First-principles data

hybrid DFT (HSE06) predicts that ScAlN2 (space group P4/mmm) (+2.4% biaxial strain in the (001) plane) has a calculated smallest direct gap of 1.896 eV, an energy relative to the unstrained cell of 14.93 meV/atom and a mean in-plane stress, positive in tension of 9.604 GPa.

hybrid DFT (HSE06) gives Pb4HgS5 (space group I4) a calculated smallest direct gap of 1.551 eV.

DFT (PBEsol) predicts that orthorhombic ordered Al$_{0.5}$In$_{0.5}$N (space group Pmn2$_1$, orthorhombic) has a calculated smallest direct gap of 1.066 eV. As measured, Al0.5In0.5N (alloy, wurtzite, P63mc) has an optical gap of 2.56 eV (film, sputtered on sapphire, degenerate n-type 10^20-10^21 cm-3, Burstein-Moss shifted).

N12-SX gives tetragonal Cu$_2$GaBS$_4$ (space group I$\bar{4}$2m, tetragonal) a calculated smallest direct gap of 1.921 eV.

DFT (PBEsol) predicts that MgMoN2 (space group P63/mmc) (+3% biaxial strain in the (0001) plane) has a calculated smallest direct gap of 1.481 eV.

HISS gives tetragonal Cs$_4$RbCuO$_2$Te (space group P4/mmm, tetragonal) (shear strain of +1.12% between the [110] and [001] directions) a calculated smallest direct gap of 2.471 eV, an energy relative to the unstrained cell of 0.080 meV/atom and a shear stress of 0.063 GPa.

M06-SX predicts that monoclinic NaSr$_2$LaSe$_4$ (space group P2/m, monoclinic) (-1.5% equibiaxial strain in (001)) has a calculated smallest direct gap of 2.406 eV.

r²SCAN+SOC predicts that orthorhombic Mg$_2$ZnSSe$_2$ (space group Imm2, orthorhombic) has a calculated smallest direct gap of 2.781 eV.

PBEsol0 predicts that trigonal BaZrN$_2$O$_8$ (space group P$\bar{3}$m1, trigonal) has a calculated smallest direct gap of 5.545 eV.

r²SCANh gives tetragonal Mg$_2$AgAlTe$_4$ (space group I$\bar{4}$2m, tetragonal) a calculated smallest direct gap of 2.796 eV.

DD-PBE0 gives tetragonal K$_2$MgSnS$_4$ (space group I$\bar{4}$2m, tetragonal) (at the lattice parameters of K$_2$MgGeS$_4$) a calculated smallest direct gap of 4.439 eV.

hybrid DFT (HSE06) gives trigonal Cd$_2$OS (space group P3m1, trigonal) (at 1 GPa) a calculated smallest direct gap of 0.545 eV.

GW (G0W0 from PBE) gives B2PSb (space group P-4m2) (+2.25% shear strain between [110] and [001]) a calculated smallest direct gap of 1.178 eV.

DFT (PBEsol) gives rhombohedral B$_4$P$_2$AsSb (space group R3m, rhombohedral) (at 6 GPa) (remark: doubtful: the gap is so narrow that the bands may be crossed or inverted) a calculated smallest direct gap of 1.742 eV.

GW (G0W0 from r²SCAN) gives orthorhombic In$_2$BAs$_2$Sb (space group Imm2, orthorhombic) a calculated smallest direct gap of 0.686 eV.

DFT-LDA predicts that rhombohedral CdMg$_2$S$_2$Se (space group R3m, rhombohedral) has a calculated smallest direct gap of 1.355 eV.

hybrid DFT (HSE06) predicts that InPS3Se (space group P1) (+3% uniaxial strain along [001]) has a calculated smallest direct gap of 3.305 eV.

hybrid DFT (HSE06) predicts that Hg2SnGeP4 (space group I-4) has a calculated smallest direct gap of 0.586 eV, a hole mass (harmonic mean over directions) of 0.103 m_e, a shear modulus (Hill average) of 38.34 GPa, a Young's modulus (Hill average) of 97.59 GPa, an elastic constant C11 of 106.0 GPa and an elastic constant C12 of 53.15 GPa.

DD-RSH-CAM+SOC gives monoclinic LuYO$_3$ (space group P2$_1$/m, monoclinic) a calculated smallest direct gap of 5.254 eV.

sX-LDA predicts that rhombohedral PbSc$_2$S$_4$ (space group R$\bar{3}$m, rhombohedral) has a calculated smallest direct gap of 2.191 eV.

PBE0+SOC predicts that cubic NbIrSi (space group F$\bar{4}$3m, cubic) (at the lattice parameters of NbIrGe) has a calculated smallest direct gap of 2.331 eV.

SG4 gives orthorhombic InGaS$_3$ (space group Cmc2$_1$, orthorhombic) (uniaxial strain ε = -1% along [100]) a calculated smallest direct gap of 1.951 eV. As measured, unstrained InGaS3 (P61) has a band gap of 2.73 eV (imaging spectroscopic ellipsometry).

hybrid DFT (HSE06) gives InAlS3 (space group R3c) (-1.5% uniaxial strain along [0001]) a calculated smallest direct gap of 2.797 eV.

DFT (r2SCAN) gives tetragonal SrLa$_2$S$_2$F$_4$ (space group I4/mmm, tetragonal) (+1% equibiaxial strain in (001)) a calculated smallest direct gap of 2.287 eV.